First-principles data

With PBEsol, we obtain for Hf3Pt3Ge2C in I-4m2 (remark: without LO-TO splitting) a highest Γ-point phonon frequency of 244 cm-1.
Calculations on AuCuHgSiS4 in I-4 with PBEsol (remark: without LO-TO splitting) yield a highest Γ-point phonon frequency of 478 cm-1.
With r2SCAN, we obtain for Rh2TiV3 in P4mm (remark: without LO-TO splitting) a highest Γ-point phonon frequency of 329 cm-1.
With r2SCAN, we obtain for Ir6Zn3Al2Ga in Immm (remark: without LO-TO splitting) a highest Γ-point phonon frequency of 329 cm-1.
Calculations on Cs2CaH2F2 in I4/mmm (at 4 GPa) with PBEsol (remark: without LO-TO splitting) yield a highest Γ-point phonon frequency of 1088 cm-1.
Calculations on GaLiSe2 in I-42d with HSE06 (remark: without LO-TO splitting) yield a highest Γ-point phonon frequency of 338 cm-1.
Calculations on WMo7 in I4/mmm with PET-OMat-S (machine-learned potential) (remark: without LO-TO splitting) yield a highest Γ-point phonon frequency of 245 cm-1.
Calculations on RbMgH2F in P4/mmm with HSE06 (remark: without LO-TO splitting) yield a highest Γ-point phonon frequency of 1058 cm-1.
With r2SCAN, we obtain for HNSr2 in P-3m1 (keeping the Ba2NH lattice) (remark: without LO-TO splitting) a highest Γ-point phonon frequency of 574 cm-1.
Calculations on B2CaO6Ti in R-3c (keeping the CaB2HfO6 lattice) with MACE-MPA-0 (machine-learned potential) (remark: without LO-TO splitting) yield a highest Γ-point phonon frequency of 1121 cm-1.
Calculations on Ag2CoCu in P4/mmm with HSE12s (remark: doubtful; without LO-TO splitting) yield a highest Γ-point phonon frequency of 183 cm-1.
Calculations on Pd2Ta5 in I4/mmm (+2.4% (001) biaxial strain) with PBEsol (remark: without LO-TO splitting) yield a highest Γ-point phonon frequency of 184 cm-1.
With PBEsol, we obtain for Ba2Br2MgS2 in I4/mmm (remark: without LO-TO splitting) a highest Γ-point phonon frequency of 380 cm-1.
Calculations on paramontroseite O2V in Pnma (+1.2% (010) biaxial strain) with SevenNet-0 (machine-learned potential) (remark: without LO-TO splitting) yield a highest Γ-point phonon frequency of 681 cm-1. Experimentally, unstrained O2V (low-temperature phase, P21/c) has a highest zone-centre phonon of 710 cm⁻¹ (infrared-active, E perpendicular to a_m, infrared spectroscopy).
Calculations on FePdPt2 in P4/mmm (uniaxial ε_[110] = +1.5%, ε⊥ = 0) with HSE06 (remark: without LO-TO splitting) yield a highest Γ-point phonon frequency of 215 cm-1.
With N12, we obtain for NaSTl in P3m1 (remark: without LO-TO splitting) a highest Γ-point phonon frequency of 201 cm-1.
Calculations on AlNbTa in I4mm with PET-OMat-S (machine-learned potential) (remark: without LO-TO splitting) yield a highest Γ-point phonon frequency of 307 cm-1.
With r2SCAN+D3(BJ), we obtain for ordered Zr0.75Ti0.25Se2 in R-3m (remark: without LO-TO splitting) a highest Γ-point phonon frequency of 275 cm-1.
Calculations on MoB3 in R-3m (+1.6% biaxial strain in the (0001) plane) with HSE12s (remark: without LO-TO splitting) yield a highest Γ-point phonon frequency of 930 cm-1.
Calculations on AlCdGaSSe3 in P1 (-2% (001) biaxial strain) with SevenNet-0 (machine-learned potential) (remark: without LO-TO splitting) yield a highest Γ-point phonon frequency of 388 cm-1.
With SG4, we obtain for Cd2Zn2S3Te in R3m (-1% biaxial strain in the (0001) plane) (remark: without LO-TO splitting) a highest Γ-point phonon frequency of 329 cm-1.
Calculations on cubic perovskite FeO3Sr with PBEsol (remark: without LO-TO splitting) yield a highest Γ-point phonon frequency of 538 cm-1. Experimentally, it has a highest zone-centre phonon of 559 cm⁻¹ (cubic perovskite, 300 K, far-infrared ellipsometry).
With r2SCAN, we obtain for MgCaO2 in R-3m (remark: without LO-TO splitting) a highest Γ-point phonon frequency of 529 cm-1.
Calculations on ZrPdCu in I4mm with PBEsol (remark: without LO-TO splitting) yield a highest Γ-point phonon frequency of 216 cm-1.